Computed values

With MACE-MPA-0 (machine-learned potential), we obtain for YAgSSe (space group P2<sub>1</sub>, No. 4) (remark: without LO-TO splitting) a highest optical phonon frequency at Γ of 261 1/cm.

With SevenNet-l3i5 (machine-learned potential), we obtain for Li<sub>4</sub>RuO<sub>4</sub> (space group I4/m, No. 87) (remark: without LO-TO splitting) a highest optical phonon frequency at Γ of 620 1/cm.

Calculations on C<sub>12</sub>H<sub>18</sub>Cd<sub>2</sub>Cl<sub>4</sub>N<sub>6</sub>Se<sub>2</sub> (space group P-1, No. 2) with HSE06+D3(BJ) (remark: without LO-TO splitting) yield a highest optical phonon frequency at Γ of 3516 1/cm.

With DFT (PBEsol), we obtain for Cr<sub>3</sub>Te<sub>4</sub> (space group R-3, No. 148) (remark: without LO-TO splitting) a highest optical phonon frequency at Γ of 314 1/cm.

With Stillinger-Weber (force field), we obtain for Si (silicon) (space group C2/m, No. 12) (+3.6% (010) biaxial strain, out-of-plane dimension fixed) (remark: without LO-TO splitting) a highest optical phonon frequency at Γ of 558 1/cm. Experiment gives unstrained Si (diamond cubic, Fd-3m) a highest zone-centre phonon of 520 cm⁻¹ (single crystal, micro-Raman).

With SevenNet-l3i5 (machine-learned potential), we obtain for Rh<sub>21</sub>PdPt<sub>2</sub> (space group Immm, No. 71) (remark: without LO-TO splitting) a highest optical phonon frequency at Γ of 217 1/cm.

Calculations on TiWPt<sub>2</sub>Al<sub>4</sub> (space group Pmm2, No. 25) with EAM (force field) (remark: without LO-TO splitting) yield a highest optical phonon frequency at Γ of 296 1/cm.

With PET-OMAD-S (machine-learned potential), we obtain for GaAl4AsSb4 (space group R3m) (remark: without LO-TO splitting) a highest optical phonon frequency at Γ of 347 1/cm.

Calculations on Hf<sub>2</sub>Mo<sub>3</sub>N<sub>4</sub> (space group P-3m1, No. 164) with PET-OMat-S (machine-learned potential) (remark: without LO-TO splitting) yield a highest optical phonon frequency at Γ of 540 1/cm.

Calculations on BaSrTl<sub>2</sub>I<sub>6</sub> (space group R3, No. 146) with DFT (PBEsol) (remark: without LO-TO splitting) yield a highest optical phonon frequency at Γ of 117 1/cm.

Calculations on Ti2Mn2Pd2AlGe (space group P-4m2) with r2SCAN meta-GGA (remark: without LO-TO splitting) yield a highest optical phonon frequency at Γ of 337 1/cm.

With SevenNet-l3i5 (machine-learned potential), we obtain for ScIn<sub>2</sub>Se<sub>4</sub> (space group Imma, No. 74) (remark: without LO-TO splitting) a highest optical phonon frequency at Γ of 204 1/cm.

With PET-OMat-S (machine-learned potential), we obtain for Mg3La3Pt2Zn (space group P-62m) (remark: without LO-TO splitting) a highest optical phonon frequency at Γ of 231 1/cm.

With PET-OMat-S (machine-learned potential), we obtain for InSnBi (space group Fddd, No. 70) (remark: without LO-TO splitting) a highest optical phonon frequency at Γ of 91 1/cm.

With MACE-MPA-0 (machine-learned potential), we obtain for SrCo2NiF8 (space group P2/m) (remark: not the ground state; doubtful; without LO-TO splitting) a highest optical phonon frequency at Γ of 455 1/cm.

Calculations on CuAgSi<sub>4</sub>As<sub>6</sub> (space group Cm, No. 8) with SevenNet-0 (machine-learned potential) (remark: without LO-TO splitting) yield a highest optical phonon frequency at Γ of 340 1/cm.

Calculations on PtPdSi2 (space group R3m) with PET-OMat-S (machine-learned potential) (remark: without LO-TO splitting) yield a highest optical phonon frequency at Γ of 363 1/cm.

Calculations on CBr<sub>3</sub>F<sub>3</sub>Ge (space group C2/m, No. 12) with SevenNet-l3i5+D3(BJ) (machine-learned potential) (remark: without LO-TO splitting) yield a highest optical phonon frequency at Γ of 1083 1/cm.

With r2SCAN meta-GGA, we obtain for BaAg<sub>2</sub>HfSe<sub>4</sub> (space group I222, No. 23) (remark: without LO-TO splitting) a highest optical phonon frequency at Γ of 233 1/cm.

Calculations on InGa3N3Sb (space group P3m1) with PET-OMAD-S (machine-learned potential) (remark: without LO-TO splitting) yield a highest optical phonon frequency at Γ of 629 1/cm.

With PET-OMAD-S (machine-learned potential), we obtain for Y<sub>3</sub>Rh<sub>2</sub>LiIn<sub>3</sub> (space group P-62m, No. 189) (remark: without LO-TO splitting) a highest optical phonon frequency at Γ of 439 1/cm.

Calculations on In<sub>7</sub>PBi<sub>4</sub>Sb<sub>2</sub> (space group R3m, No. 160) with SevenNet-l3i5 (machine-learned potential) (remark: without LO-TO splitting) yield a highest optical phonon frequency at Γ of 276 1/cm.

Calculations on CO<sub>2</sub> (carbon dioxide) (space group P4<sub>2</sub>/mnm, No. 136) (external pressure of 2 GPa) with DFT-LDA (remark: without LO-TO splitting) yield a highest optical phonon frequency at Γ of 2388 1/cm. Measurements on CO2 (alpha-CO2 (cubic), Pa-3) find a highest zone-centre phonon of 2344 cm⁻¹ (film, 65 K, infrared transmission spectroscopy).

With CHGNet 0.3.0 (machine-learned potential), we obtain for Ba3ScCa2O9 (space group P-3m1) (remark: without LO-TO splitting) a highest optical phonon frequency at Γ of 645 1/cm.

With MACE-MPA-0 (machine-learned potential), we obtain for CoNiMn<sub>2</sub> (space group P-6m2, No. 187) (remark: without LO-TO splitting) a highest optical phonon frequency at Γ of 245 1/cm.

With DFT (PBEsol), we obtain for ScSnN<sub>2</sub> (space group P4/mmm, No. 123) (remark: without LO-TO splitting) a highest optical phonon frequency at Γ of 395 1/cm.

With DFT (PBEsol), we obtain for RaSr<sub>2</sub>Hg<sub>6</sub>As<sub>6</sub> (space group P-31m, No. 162) (remark: without LO-TO splitting) a highest optical phonon frequency at Γ of 190 1/cm.

Calculations on Sr<sub>4</sub>CaCd (space group P4/mmm, No. 123) with HSE06 hybrid DFT (remark: without LO-TO splitting) yield a highest optical phonon frequency at Γ of 127 1/cm.

Calculations on Sn<sub>3</sub>Bi<sub>2</sub>Se<sub>6</sub> (space group P-31m, No. 162) with MACE-MPA-0 (machine-learned potential) (remark: without LO-TO splitting) yield a highest optical phonon frequency at Γ of 152 1/cm.

With rev-vdW-DF2, we obtain for PbBrCl (lead bromochloride) (space group Cmmm, No. 65) (same cell size and shape as CaBrCl) (remark: without LO-TO splitting) a highest optical phonon frequency at Γ of 298 1/cm.

With DFT (PBEsol), we obtain for Ti<sub>2</sub>FeRuCo<sub>2</sub>Al<sub>2</sub> (space group P-4m2, No. 115) (remark: without LO-TO splitting) a highest optical phonon frequency at Γ of 422 1/cm.

Calculations on Ir<sub>7</sub>In (space group Fm-3m, No. 225) with PET-MAD-S 1.6 (machine-learned potential) (remark: without LO-TO splitting) yield a highest optical phonon frequency at Γ of 228 1/cm.